Calculated properties

formula, space group, case, method, result, experiment
TiCoCu, "I4mm, tetragonal", +0.8% biaxial strain in the (001) plane, DFT (PBEsol), unit-cell parameter a 3.057 Å; lattice parameter c 7.955 Å; ρ 7.609 g cm⁻³; mean nearest-neighbour distance 2.499 Å; shortest Ti–neighbor distance in the first coordination shell 2.472 Å; maximum first-shell bond length around titanium 3.057 Å, -
SrGeF, R-3m, -, hybrid DFT (HSE06), unit-cell parameter a 4.087 Å; lattice parameter c 26.17 Å; ρ 4.718 g cm⁻³; mean nearest-neighbour distance 2.533 Å; shortest Sr–neighbor distance in the first coordination shell 2.517 Å; maximum first-shell bond length around strontium 2.521 Å, -
EuCu2Si2, "I4/mmm, tetragonal", at 4 GPa, DFT (PBEsol), unit-cell parameter a 3.972 Å; lattice parameter c 9.744 Å; ρ 7.241 g cm⁻³; mean nearest-neighbour distance 2.487 Å; shortest Cu–neighbor distance in the first coordination shell 2.355 Å; maximum first-shell bond length around copper 2.355 Å, "EuCu2Si2 (ThCr2Si2 type, I4/mmm) at ambient pressure: a = 4.055, c = 9.918 Å (powder, 300 K, X-ray diffraction)"
PbZrO3, "Amm2, orthorhombic", -1.5% uniaxial strain along [001], hybrid DFT (HSE06), unit-cell parameter a 4.141 Å; b-axis lattice constant 5.902 Å; lattice parameter c 5.924 Å; ρ 7.947 g cm⁻³; mean nearest-neighbour distance 2.091 Å; shortest Zr–neighbor distance in the first coordination shell 2.012 Å, "PbZrO3 (Amm2): a = 4.134, b = 5.89, c = 5.897 Å (diffraction, on the paper's own axes); unstrained PbZrO3 (Pbam): density 8.3 g/cm³"